Simulation summary

crystal & space group & system & method & remark & result & experimental value \\
\hline
magnesium cadmium zinc selenide Mg2CdZn2Se5 & #119 & - & Boltzmann equation in r2SCAN & - & coherence fraction κ_C/(κ_P + κ_C) at 300 K from r2SCAN BTE calculations 2.00 %; κ_L,max/κ_L,min (r2SCAN, 300 K) 1.86; κ_lat along the lowest-conductivity axis (T = 300 K, r²SCAN) 4.55 W/m-K; mean relative phonon linewidth at 300 K (r2SCAN) 1.0 %; orientation-averaged phonon thermal conductivity at 300 K from r²SCAN Boltzmann transport calculations 7.17 W/m-K & - \\
calcium aluminum arsenide Ca3AlAs3 & #62 & - & r2SCAN+rVV10 with independent particles and HSE06's gap, at long wavelengths & - & zero-frequency birefringence at the independent-particle level 0.026; static refractive index in the independent-particle approximation 2.92 & - \\
intermetallic ScNiGa3 & #62 & - & r²SCAN & - & G 54 GPa; E-modulus 139 GPa & - \\
In5SnAs3Te & P1 & temperature: 300, mass of: As, mass: 121.8 & Boltzmann equation in r2SCAN+rVV10, with As's mass set to 121.8 & - & r²SCAN BTE mode-averaged phonon linewidth normalized by frequency at 300 K with mass substitution on one element 1.16 %; wave-like tunneling fraction of the lattice thermal conductivity at 300 K from the Boltzmann transport equation in r2SCAN with the mass of one element altered 1.59 %; Γ_4ph/Γ_total of heat-carrying phonons at 300 K (r2SCAN, BTE, mass of one element changed) 15.7 %; phonon mean free path at 50% cumulative lattice thermal conductivity at 300 K (BTE, r2SCAN, one element's mass changed) 152.0 nm & - \\
SrLaMgTaO6 & Pc & (001) surface & r²SCAN & may be polar & E_surf 1.51 J m-2 & - \\
cesium protactinium oxide Cs4PaO5 & #79 & - & r²SCAN & - & cell volume per atom 24.9 A^3/atom & - \\
lithium terbium telluride Li3TbTe3 & #148 & - & r²SCAN & without LO-TO splitting & highest Γ-point phonon frequency 338 1/cm & - \\
schafarzikite-type NiSb2O4 & - & - & r²SCAN & - & maximum on-site magnetic moment 1.65 Bohr magnetons; μ_0M 0.00 T; ferromagnetic stabilization energy relative to the lowest competing magnetic order -11 meV per magnetic atom & - \\
CrVO4-III & - & temperature: 300 & Boltzmann equation in PET-OMat, on a structure that the potential relaxed and DFT didn't & without scattering by spins & b-axis lattice thermal conductivity at 300 K (machine-learned interatomic potential, phonon BTE) 20.53 W/m-K; phonon thermal conductivity along the c axis at 300 K from the BTE with an ML potential 22.71 W/m-K & - \\
intermetallic In6Pb(14-50) slab & #148 & - & r²SCAN & - & electron work function 3.82 eV & - \\
zinc manganese telluride ZnMnTe2 & #115 & - & r2SCAN+rVV10 & - & maximum on-site magnetic moment 4.31 Bohr magnetons; μ_0M 0.00 T; ferromagnetic stabilization energy relative to the lowest competing magnetic order -79 meV per magnetic atom & - \\
antifluorite Mg2Ge & - & - & HSE06 & - & minimum vertical separation between the two lowest conduction bands near the CBM (HSE06, up to 5 eV) 0.51 eV & - \\
Ba2H2O & #72 & - & HSEsol & - & calculated smallest direct gap 3.40 eV; calculated E_g^SOC 3.20 eV; volumetric mass density 4.10 g/cm3; energy above the convex hull of competing phases 53 meV per atom & - \\
Cd4Al6O12Te(100) slab & #217 & - & r²SCAN & - & E_surf 1.64 J m-2 & - \\
intermetallic SrMgCu10 & #47 & - & r²SCAN & - & spectral bandwidth of optical hyperbolicity 0.00 eV; chroma 7; CIE 1976 lightness (L*) 84.4; CIELAB a* 3; b* value 6; plasma energy (minimum over polarisation directions) 4.80 eV & - \\
manganese cobalt silicide Mn2Co3Si & #194 & - & r²SCAN & - & G 84 GPa; E-modulus 216 GPa & - \\
sodium tungsten oxide Na4WO5 & #2 & - & r²SCAN & - & G 48 GPa; E-modulus 117 GPa & - \\
Cu2GeS3 & #44 & - & r²SCAN & - & average C_abs/V of a small sphere in water (λ = 400–700 nm) 7.7 μm² per μm³ & - \\
Cu2CdGeSe2S2 & Pmn21 & - & HSE06 & - & calculated smallest direct gap 1.42 eV & - \\
SbAs2Se6 & #15 & - & r2SCAN+rVV10 & - & E_form -0.05 eV/atom & - \\
intermetallic Au4Al3 & #139 & - & r²SCAN & - & E_form -0.35 eV/atom & - \\
copper zinc aluminum sulfide CuZn2AlS4 & #121 & - & r2SCAN+rVV10 & - & G 36 GPa; E-modulus 96 GPa & - \\
Mg2SnSe4 & Pnma & - & r²SCAN & - & a-axis lattice thermal conductivity at 300 K (r2SCAN, phonon BTE) 1.22 W/m-K; κ_L along b at 300 K (r2SCAN, phonon BTE) 1.88 W/m-K; c-axis lattice thermal conductivity at 300 K from the Boltzmann transport equation with r2SCAN 2.39 W/m-K; MFP below which phonons contribute 50% of κ_lat at 300 K (r²SCAN, BTE) 32.1 nm; average lattice thermal conductivity κ_L at 300 K without isotope scattering (Boltzmann transport equation, r2SCAN) 1.86 W/m-K; four-phonon (4ph) share of scattering among the phonons responsible for heat transport at 300 K from the Peierls–Boltzmann equation in r2SCAN 6.4 % & - \\
rubidium copper oxide RbCuO2 & #63 & - & r2SCAN+U & - & magnetic moment 0.00 μB/atom & - \\
barium platinum germanide Ba2Pt3Ge5 & #72 & - & r²SCAN & - & E_form -0.73 eV/atom & - \\
RbSb2Se4 & #2 & - & r²SCAN & - & largest eigenvalue of κ_lat (r2SCAN, phonon BTE, T = 300 K) 0.68 W/m-K & - \\
intermetallic Ca2Ni2Cu & #64 & - & r2SCAN+rVV10 & - & E_form -0.09 eV/atom & - \\
potassium barium bismuth oxide KBaBi2O6 & #121 & - & r²SCAN & - & volumetric mass density 7.36 g/cm3; energy above the convex hull of competing phases -3 meV per atom; atomization energy per atom 4.08 eV/atom; N(E_F) 0.07 per eV per atom & - \\
sodium cadmium chloride Na3Cd2Cl7 & #36 & (111) facet & r²SCAN & - & E_surf 0.27 J m-2 & - \\
LaAgOS & #129 & temperature: 900, bands: hse06, carriers: holes, doping: 19 & perturbation theory (r2SCAN) & - & ion-clamped dielectric constant passed to AMSET 6.2 & - \\
TlSb3S5 & #14 & - & r2SCAN+rVV10 & - & cell volume per atom 25.8 A^3/atom & volume = 25.59 Å³/atom (diffraction) \\
BaGa2GeS6 & #1 & - & r2SCANh & - & calculated smallest direct gap 3.95 eV; calculated E_g^SOC 3.84 eV; volumetric mass density 3.82 g/cm3; energy above the convex hull of competing phases -8 meV per atom & BaGa2GeS6 (R3): band gap = 3.37 eV; BaGa2GeS6 (alloy, R3): band gap = 3.23 eV; BaGa2GeS6 (trigonal, R3): density = 3.902 g/cm³ (calculated from lattice parameters, X-ray) \\